hexagonal NbCo3Ge2 (P63/mmc, #194)
functional: AM05
DOS within ~0.4 eV of EF: 0.730 states/eV per atom
spin polarisation near the Fermi level: 2.43 %
largest on-site spin moment: 0.062 μ_B

rhombohedral lithium hexafluoroniobate (R-3, #148)
functional: DFT-PBEsol
lattice constant a: 5.506 angstrom
length of lattice vector c: 13.57 angstrom
mass per unit volume: 2.990 g/cc
⟨dNN⟩: 1.916 angstrom
expt.: a = 5.318, c = 13.586 Å (299 K, synchrotron powder XRD)

tetragonal TiRh4Al5 (P4/mmm, #123), (001) in-plane biaxial strain of -2.25%, no out-of-plane cell relaxation
functional: DFT-PBEsol
DOS within ~0.2 eV of EF: 0.321 states/eV per atom
strain energy: 20.19 meV per atom
average in-plane normal stress (+ tensile, − compressive): -10.71 GPa

V2TaNbO8 (Pnc2), at 12 GPa
functional: WC
DOS within ~0.4 eV of EF: 0.324 states/eV per atom
spin polarisation near the Fermi level: 62.02 %
largest on-site spin moment: 1.573 μ_B

tetragonal MnPt2Sb (I4/mmm, #139)
functional: DFT-PBEsol
net magnetic moment μ: 0.98 μB per atom

YCoIn5 (P4/mmm), +0.8% uniaxial strain along [001]
functional: DFT-PBEsol
DOS within ~0.2 eV of EF: 0.343 states/eV per atom
strain energy: 0.465 meV per atom
axial stress under uniaxial loading (tensile positive): 0.863 GPa

trigonal In3AsSb2 (P-3m1, #164), uniaxial [0001] strain of -0.8%
functional: DFT (r2SCAN)
V/N: 26.4 Å³/atom

orthorhombic BaCuGa2 (Cmcm, #63)
functional: HSE12s
V/N: 23.5 Å³/atom

monoclinic MnNi10 (C2/m, #12)
functional: PET-OMat-S (machine-learned potential)
ΔHf: -0.04 eV per atom

LuMn2Al5 (I4/mmm)
functional: DFT-PBEsol
ΔHf: -0.33 eV per atom

orthorhombic La3NbO7 (Pnma, #62), -2.4% (100) biaxial strain
functional: DFT-PBEsol
static dielectric constant: 42.6

trigonal Co3PdNi2 (P3m1, #156)
functional: EAM (force field)
remark: without LO-TO splitting
highest Γ-point phonon frequency: 306 cm-1

rhombohedral Ta2Mo5 (R-3m, #166), (10-10) in-plane biaxial strain of +2%, no out-of-plane cell relaxation
functional: DFT (r2SCAN)
computed bandgap: 0.00 eV

rhombohedral Y6IrO12 (R-3, #148), uniaxial [0001] strain of +3%
functional: hybrid DFT (HSE06)
net magnetic moment μ: 0.16 μB per atom

rhombohedral Au2CuIn4 (R-3m, #166), fixed Au2CuSn4 cell
functional: r2SCAN+rVV10
computed bandgap: 0.00 eV

alpha-cristobalite silica
functional: SCAN
remark: doubtful: it includes the strain energy of another functional's geometry
relative energy E_rel (reference: P1 structure): -41.46 meV per atom

monoclinic Ti5S4Se6 (Cm, #8), Cm ordered phase, 47% dissimilar pairs
functional: vdW-DF-C09
remark: doubtful: it includes the strain energy of another functional's geometry
ΔHf: -1.42 eV per atom

Cd7MgSeTe7 (R3m)
functional: SevenNet-0 (machine-learned potential)
remark: without LO-TO splitting
highest Γ-point phonon frequency: 250 cm-1

monoclinic Cr4Mo3 (C2/m, #12)
functional: DFT-PBEsol
remark: doubtful: two programs disagree under PBEsol
absorption index k at 589 nm: 4.318
absorption index k at 193 nm: 2.663

orthorhombic tin dioxide (Ama2, #40)
functional: TASK
remark: doubtful
hole eff. mass (directional harmonic avg.): 2.851 mₑ

tetragonal V2MoGe2 (P4/mbm, #127), -1% (110) biaxial strain
functional: rVV10
DOS within ~0.2 eV of EF: 0.924 states/eV per atom

tetragonal Ni5Al (P4/mmm, #123)
functional: hybrid DFT (HSE06)
remark: doubtful: the cell isn't fully relaxed
V/N: 11.6 Å³/atom

orthorhombic Ni2Co5Cu (Cmmm, #65)
functional: hybrid DFT (HSE06)
computed bandgap: 0.00 eV

monoclinic C16H8Br8GaS4Se8 (C2/c, #15), uniaxial [001] strain of -1%
functional: HSE06+D3(BJ)
computed bandgap: 0.00 eV